{"formula": "U2Co5B4", "sg": "Fmmm", "xc": "r²SCAN", "energy of formation [eV per atom]": -0.34}
{"formula": "ZrCuBa2O5", "sg": "P4/mmm", "xc": "constrained RPA (on PBEsol's bands without spin)", "repulsion U in the frontier d bands by constrained RPA [eV]": 3.1, "ratio U/W of the frontier d bands by constrained RPA": 2.85, "ratio of the cost of moving an electron between two ions to its orbitals' spread by hopping": 3.15}
{"formula": "Ga2NiCa", "sg": "Cmcm", "xc": "r²SCAN", "energy of formation [eV per atom]": -0.53}
{"formula": "FeYSrO4", "sg": "Pmma", "xc": "r2SCAN+U", "net moment [μB per atom]": 0.00}
{"formula": "LiCrO2", "sg": "R3m", "xc": "r2SCAN+rVV10", "energy of formation [eV per atom]": -2.44}
{"formula": "Fe2Ce5B6", "sg": "R-3m", "xc": "the Hubbard-I limit (on PBEsol, with multiplets scaled to measurement)", "f ion's valence in the Hubbard-I limit": 3, "energy to bring an electron from the filled bands into the f shell, in the Hubbard-I limit [eV]": 3.3}
{"formula": "Li3(BF4)F2", "sg": "C2", "xc": "HSE", "net moment [μB per atom]": 0.00}
{"formula": "Ta2Hf3Si3C", "sg": "P6_3/mcm", "xc": "r²SCAN", "density [g/cm³]": 11.81, "cohesive energy [eV/atom]": 7.17, "states at Fermi level [per eV per atom]": 0.16}